{"formula": "MnZn3Te4", "sg": "No. 160", "case": "spin spiral, turn angle 120°", "xc": "LDA+U", "max. atomic spin moment ms [μB]": 4.314, "energy relative to the solution from a ferromagnetic initial guess [meV per Mn atom]": -9.102}
{"formula": "NaMnVF6", "sg": "No. 149", "xc": "r2SCAN", "max. atomic spin moment ms [μB]": 4.609}
{"formula": "NiAg2Mn2O6", "sg": "No. 148", "xc": "HSE06", "remark": "not the ground state", "max. atomic spin moment ms [μB]": 3.021}
{"formula": "RbCrSe2O8", "sg": "No. 147", "case": "keeping the RbCrS2O8 lattice", "xc": "r2SCAN", "max. atomic spin moment ms [μB]": 2.827}
{"formula": "Pb2VO4", "sg": "I4/mmm", "case": "on the lattice of Ba2VO4", "xc": "r2SCAN", "max. atomic spin moment ms [μB]": 0.853}
{"formula": "Tl3ErV2O8", "sg": "No. 164", "xc": "mBEEF", "max. atomic spin moment ms [μB]": 2.797}
{"formula": "Ba2IrZnO6", "sg": "No. 225", "xc": "SCAN+rVV10", "max. atomic spin moment ms [μB]": 1.497}
{"formula": "AgMnInTe3", "sg": "No. 8", "case": "parallel spin configuration", "xc": "B3LYP", "max. atomic spin moment ms [μB]": 4.335}
{"formula": "Na4NpO5", "sg": "No. 87", "xc": "HSE06", "max. atomic spin moment ms [μB]": 0.994}
{"formula": "CsTmO2", "sg": "No. 166", "xc": "HSEsol", "max. atomic spin moment ms [μB]": 1.940}
{"formula": "Ag2Cr3TaS8", "sg": "No. 166", "case": "parallel spin configuration", "xc": "sX-LDA", "max. atomic spin moment ms [μB]": 3.461}
{"formula": "Ti2Si2O7", "sg": "C2/m", "case": "+0.75% uniaxial strain along [010]", "xc": "HSE06", "remark": "doubtful: the run may have ended in a false, metastable or unconverged electronic or spin state", "max. atomic spin moment ms [μB]": 0.873}
{"formula": "MnCo2InN", "sg": "No. 123", "case": "under uniaxial strain of -1.6% in the [001] direction", "xc": "HSE06", "max. atomic spin moment ms [μB]": 3.611}
{"formula": "BaNiTe2O8", "sg": "No. 148", "case": "spin spiral, turn angle 120°", "xc": "PBEsol0", "max. atomic spin moment ms [μB]": 1.682, "relative energy E_rel (ferromagnetic start = 0) [meV per Ni atom]": 0.494}
{"formula": "Cr3AgO8", "sg": "C2/m", "xc": "HSE06", "max. atomic spin moment ms [μB]": 2.750}
{"formula": "GdTaO4", "sg": "I41/a", "xc": "r2SCAN", "max. atomic spin moment ms [μB]": 6.940}
{"formula": "Rb2MoBr5I", "sg": "No. 107", "xc": "HSE06", "max. atomic spin moment ms [μB]": 1.756}
{"formula": "MgMnF6", "sg": "No. 225", "case": "up-up-down-down spin configuration", "xc": "LDA", "max. atomic spin moment ms [μB]": 2.564, "energy relative to the solution from a ferromagnetic initial guess [meV per Mn atom]": -4.868}
{"formula": "sodium hexafluoroiridate(IV)", "sg": "No. 162", "case": "pressurized to 5 GPa", "xc": "HISS", "max. atomic spin moment ms [μB]": 0.650}
{"formula": "YCoF5", "sg": "No. 15", "xc": "GAM", "max. atomic spin moment ms [μB]": 2.723}
{"formula": "CrRuFe2P4", "sg": "No. 6", "xc": "r2SCAN", "max. atomic spin moment ms [μB]": 1.390}
{"formula": "plutonium triiodide", "case": "nanosheet", "xc": "PBEsol+SOC", "max. atomic spin moment ms [μB]": 4.758, "largest single-atom μ_orb (magnitude) [μB]": 3.145}
{"formula": "strontium yttrium ruthenate", "sg": "No. 123", "xc": "r2SCAN", "max. atomic spin moment ms [μB]": 1.979, "measured": "Sr2YRuO6 (P21/c): ordered moment = 1.96 μB (powder, for Ru, neutron diffraction)"}
{"formula": "Tb2O3", "sg": "P-3m1", "case": "+2% biaxial strain in the (0001) plane, other dimensions held", "xc": "HSE06", "max. atomic spin moment ms [μB]": 5.889}